Computed values

## Ba2YNbO6 in Fm-3m, +0.75% biaxial strain in the (110) plane
PBE results
remark: without LO-TO splitting
highest zone-center phonon: 765 cm⁻¹
measured: unstrained Ba2YNbO6 (Fm-3m): highest zone-centre phonon = 806 cm⁻¹ (powder, Raman)

## NbMo3S8 in Imm2, +1% biaxial strain in the (001) plane, other dimensions held
GFN1-xTB (tight binding) results
density of states within about 0.4 eV of the Fermi level: 0.330 states/eV per atom